Calculated properties

| Crystal | Symmetry | Case | expt. | Theory | Remark | Result |
|---|---|---|---|---|---|---|
| trigonal MgCdZn4O6 | P3m1 | - | - | r²SCAN | without LO-TO splitting | highest phonon wavenumber at q = 0 (without LO–TO splitting) 620 cm⁻¹ |
| trigonal In2Al4N3P3 | P3m1 | - | - | GGA-PBEsol | - | stiffness matrix element C44 38.76 GPa; ν_VRH 0.314; H_V (empirical estimate) 6.912 GPa; speed of sound (longitudinal, polycrystalline) 6.587 km s⁻¹; aggregate shear-wave velocity V_S 3.433 km s⁻¹; Debye temperature Θ_D from the average sound velocity 446.2 K |
| cubic CaIn2O4 | Fd-3m | using the CaY2O4 cell parameters | unstrained CaIn2O4 (orthorhombic, Pnma): band gap = 3.88 eV (powder, diffuse reflectance) | DD-r²SCANH+SOC | - | calculated smallest valence-to-conduction band gap at the same k-point 4.069 eV |
| tetragonal Ti4Zn | I4/mmm | -1.2% (100) biaxial strain | - | optB86b-vdW | - | near-Fermi-level density of states (DOS, window half-width ≈ 0.2 eV) 1.321 states/eV per atom |
| CoNiCuAl2 | P3m1 | - | - | HSE12s+SOC | - | calculated energy gap 0.00 eV |
| Ga2AlB2P5 | Cm | - | - | DFT-LDA | - | V/N 16.0 Å3/atom |
| orthorhombic Li3CoNi5Ge3 | Imm2 | - | - | PET-OMat-S (machine-learned potential) | - | bulk elastic modulus 134 GPa |
| orthorhombic Nb5Ni | Cmmm | (001)-plane biaxial strain: +2%, cell clamped out of plane | - | HSE | - | near-Fermi-level density of states (DOS, window half-width ≈ 0.2 eV) 0.738 states/eV per atom; total energy per atom referenced to zero strain 17.35 meV per atom; mean in-plane stress (negative in compression) 7.877 GPa |